AlN2Cl3 (P63mc) by r²SCAN+D4 (remark: without LO-TO splitting) => highest Γ-point phonon frequency 2425 cm-1
monoclinic Mg$_4$Mn$_5$(AsO$_4$)$_6$ (P2$_1$/c, #14) by PBEsol+U (remark: without LO-TO splitting) => highest Γ-point phonon frequency 865 cm-1
cubic Cs$_2$MgRu(CN)$_6$ (Fm$\bar{3}$m, #225) by r²SCAN+rVV10 (remark: without LO-TO splitting) => highest Γ-point phonon frequency 2218 cm-1
Be4In3Al5S16 (Pm) by r²SCAN (remark: without LO-TO splitting) => highest Γ-point phonon frequency 622 cm-1
orthorhombic Te$_2$SO$_7$ (Pmn2$_1$, #31) by r²SCAN+rVV10 (remark: without LO-TO splitting) => highest Γ-point phonon frequency 1176 cm-1
NiVCl6 (R3) by PBE+U+D3 (remark: without LO-TO splitting) => highest Γ-point phonon frequency 353 cm-1
LiBO2 (Pna21) by HSE06 (remark: without LO-TO splitting) => highest Γ-point phonon frequency 1144 cm-1
NbFeSb (F-43m) by r²SCAN (remark: without LO-TO splitting) => highest Γ-point phonon frequency 266 cm-1
tetragonal barium protactinium oxide (BaPa$_2$O$_6$) (I4/mmm, #139) by r²SCAN (remark: without LO-TO splitting) => highest Γ-point phonon frequency 623 cm-1
Sr(OH)2·H2O (Pc) by r²SCAN+rVV10 (remark: without LO-TO splitting) => highest Γ-point phonon frequency 3742 cm-1
monoclinic cesium mercury chloride (CsHg$_4$Cl$_5$) (Cm, #8) by r²SCAN+rVV10 (remark: without LO-TO splitting) => highest Γ-point phonon frequency 267 cm-1
ScInO3 (R-3) by r²SCAN (remark: without LO-TO splitting) => highest Γ-point phonon frequency 632 cm-1
rhombohedral tungsten sulfide selenide (WSeS) (R3m, #160) by r²SCAN+rVV10 (remark: without LO-TO splitting) => highest Γ-point phonon frequency 426 cm-1; vs measured: WSeS (P3m1): highest zone-centre phonon 422 cm⁻¹ (film, 1 layer, 10 K, Raman)
trigonal Li$_2$Cu(CN)$_3$ (P3m1, #156) by r²SCAN (remark: without LO-TO splitting) => highest Γ-point phonon frequency 2225 cm-1